First-principles data

AlLa₃MgS₇ (space group P6₃) by r2SCAN => enthalpy of formation -2.16 eV/atom
NaBa3IrO6 (space group R-3c) by r2SCAN => enthalpy of formation -2.25 eV/atom
Ca₃LaO₁₂Ti₄ (space group Pm) by r2SCAN+U => enthalpy of formation -3.49 eV/atom
chalcopyrite CuSe₂Tl by r2SCAN => enthalpy of formation -0.30 eV/atom; vs expt.: formation enthalpy = -98 kJ/mol, or -0.254 eV per atom (at 298 K, by electromotive force measurements)